Calculated properties

| Crystal | Space group | System | experiment | Theory | Remark | Result |
|---|---|---|---|---|---|---|
| Cd₂PI | P3m1 | -0.8% (0001) biaxial strain | - | DFT-LDA | - | lowest optical phonon at the zone centre (negative if imaginary) 27.35 cm⁻¹ |
| Si₉Ge₃N₁₆ | P1 | -0.5% (100) biaxial strain | - | DFT (PBE) | - | lattice constant a 5.757 Å; lattice constant b 7.884 Å; lattice constant c 7.904 Å; density 3.709 g/cm³; mean distance to the nearest neighbour 1.748 Å; shortest distance from N to its first shell of neighbours 1.719 Å |
| GeSb2S4 | - | sheet | - | WC | doubtful: the gap is so narrow that the bands may be crossed or inverted | calculated smallest direct gap 0.359 eV |
| WMoCSi | P3m1 | -2% (0001) biaxial strain | - | PET-MAD-S 1.6 (machine-learned potential) | - | volume 12.2 Å³/atom |
| GeSi₃O₈ | C2/m | - | - | r2SCAN meta-GGA | - | lattice constant a 8.468 Å; lattice constant b 5.444 Å; lattice constant c 4.245 Å; density 4.835 g/cm³; mean distance to the nearest neighbour 1.772 Å; β of the conventional cell 90.44 ° |
| Co₂AgPd | P-6m2 | +1.6% uniaxial strain parallel to [1-100] | - | DFT (PBEsol) | - | net moment 0.99 μB/atom |
| PbSb₂Te₄ | R-3m | - | - | rev-vdW-DF2 | - | volume 33.2 Å³/atom |
| WReS₂Se₂ | P-6m2 | - | - | r2SCAN meta-GGA | doubtful: it includes the strain energy of another functional's geometry | energy of formation -0.45 eV/atom |
| AlNbO4 | Pmn21 | - | - | DFT (PBEsol) | - | energy of formation -2.71 eV/atom |
| SRO | Imma | at 5 gigapascals | SrRuO3 (Pnma) at ambient pressure: ordered moment 1.4 μB (for Ru, neutron powder diffraction) | DFT (PBE) | doubtful: the run may have ended in a false, metastable or unconverged electronic or spin state | density of states at the Fermi level 1.058 states/eV per atom; largest spin moment on one atom 0.000 μB |
| LiFe6SnGe3 | R3m | -2.4% biaxial strain in the (0001) plane | - | DFT (PBE) | - | density of states within about 0.4 eV of the Fermi level 0.760 states/eV per atom; spin polarisation near the Fermi level -39.91 %; largest spin moment on one atom 1.937 μB; energy relative to the unstrained cell 12.87 meV/atom; mean in-plane stress, positive in tension -5.824 GPa |
| HfSiC2 | P3m1 | - | - | DFT (PBE) | - | lowest optical phonon at the zone centre (negative if imaginary) 31.83 cm⁻¹ |
| Ti₂Pt₃Se₁₀ | P-3m1 | (0001) in-plane biaxial strain of +2.4%, no out-of-plane cell relaxation | - | optB88-vdW | - | calculated band gap 0.00 eV |
| tin diselenide | - | two-dimensional (2D) nanosheet, both in-plane lattice constants changed by +1% | - | SevenNet-0 (machine-learned potential) | without LO-TO splitting | top optical phonon 185 cm-1 |
| GaAlAsSb | R3m | - | - | DFT (PBE) | - | volume 27.0 Å³/atom |
| Tl₂ZnBr₄ | P2₁ | - | - | PET-OMat-S (machine-learned potential) | - | shear modulus (Hill average) 3.38 GPa; Young's modulus (Hill average) 8.85 GPa; Poisson's ratio (Hill average) 0.309; longitudinal speed of sound in a polycrystal 1.543 km/s; transverse speed of sound in a polycrystal 0.810 km/s; elastic Debye temperature 81.25 K |
| CsKTeCl₆ | F-43m | -1% uniaxial strain parallel to [110] | - | DFT (PBEsol) | doubtful | mean electron mass 0.65 m_e |
| CdHgZn₂S₄ | P3m1 | - | - | DFT (PBEsol) | - | hole mass (harmonic mean over directions) 0.255 m_e |
| LaCu₂ | P6/mmm | - | - | SCAN | doubtful: it includes the strain energy of another functional's geometry | energy of formation -0.24 eV/atom |
| RbK₂CrO₃ | C2/m | - | - | r2SCAN meta-GGA | - | largest spin moment on one atom 2.660 μB |
| Li₂TaNbS₆ | R3 | - | - | DFT (PBE) | - | calculated smallest direct gap 0.919 eV |
| InAl₃Sb₄ | Amm2 | -1% uniaxial strain parallel to [001] | - | DFT (PBE) | - | lattice constant a 4.491 Å; lattice constant b 8.987 Å; lattice constant c 12.51 Å; density 4.491 g/cm³; mean distance to the nearest neighbour 2.712 Å; shortest distance from Sb to its first shell of neighbours 2.679 Å |
| potassium phosphide | P6₃/mmc | - | - | revPBE | - | calculated band gap 0.29 eV |
| Na2Cd3S4 | P-43m | - | - | HSE06@PBE | - | calculated band gap 2.35 eV |
| Ge2SiN4 | Cc | - | - | DFT (PBEsol) | - | mean electron mass 0.30 m_e |
| KTiAsCl₂ | P-6m2 | - | - | r2SCAN meta-GGA | doubtful: it includes the strain energy of another functional's geometry | energy of formation -1.42 eV/atom |
| Hf₄PtZn | C2/m | - | - | TPSS | - | density of states within about 0.2 eV of the Fermi level 0.630 states/eV per atom |
| K₂NaNb₃Se₉ | P3m1 | - | - | DFT (PBE) | - | volume 27.8 Å³/atom |
| Mn2Co3Ni3 | P-4m2 | - | - | RPBE | doubtful: it includes the strain energy of another functional's geometry | energy of formation 0.01 eV/atom |
| PtTi₂ | Fm-3m | - | - | MACE-MPA-0 (machine-learned potential) | - | volume 19.0 Å³/atom |
| SiC3 | P-4m2 | +3% biaxial strain in the (001) plane | - | DFT (PBEsol) | - | strain normal to the (001) plane -1.278 % |
| rhombohedral tungsten disulfide | - | -0.8% uniaxial strain parallel to [11-20] | - | PBE+D3(BJ) | - | energy relative to the unstrained cell 0.890 meV/atom; uniaxial stress, positive in tension -1.974 GPa |